compound  symmetry  case  functional  remark  result  experiment
Ru2O3  Immm  -  DFT-r2SCAN  -  density 7.513 g/cm³; mean distance to the nearest neighbour 2.050 Å; lattice constant a 3.195 Å; lattice constant b 4.096 Å; lattice constant c 8.449 Å; mean distance from the Ru site to its 6 nearest neighbours 2.062 Å  -
monoclinic La2Y2GePTe2  P2/m, monoclinic  -  r2SCAN+D3(BJ)+SOC  -  density of states within about 0.4 eV of the Fermi level 0.294 states/eV per atom  -
rhombohedral Pt2AgB  R3m, rhombohedral  -  DFT-r2SCAN  -  volume 14.4 Å³/atom  -
β-lithium aluminide  Fd-3m, cubic  (110) plane strained biaxially by +1.5%  r2SCAN+D3(BJ)-ATM  doubtful: the differences between the cells may be largely numerical noise or rounding  resistivity times mean free path, ρλ (mean over directions) 42.10 10⁻¹⁶ Ω m²  -
orthorhombic zirconium germanate  Cmmm, orthorhombic  (001) plane strained biaxially by -1.5%  GAM  without LO-TO splitting  top optical phonon 766 cm-1  unstrained ZrGeO4 (I41/a): highest zone-centre phonon 802 cm⁻¹ (powder, Raman spectroscopy)
1T-zirconium ditelluride  P-3m1, trigonal  -  rVV10  without LO-TO splitting  top optical phonon 204 cm-1  -
Sc3Ni2Zn  P4/mmm  -2.4% biaxial strain in the (100) plane  PET-OMat-S (machine-learned potential)  -  lowest optical phonon at the zone centre (negative if imaginary) 88.02 cm⁻¹  -
tetragonal La2PtNiN  P4/mmm, tetragonal  -  PET-OMat-S (machine-learned potential)  -  shear modulus (Hill average) 30.32 GPa; Young's modulus (Hill average) 82.98 GPa; elastic constant C11 152.6 GPa; elastic constant C12 74.21 GPa; elastic constant C13 72.88 GPa; elastic constant C33 207.5 GPa  -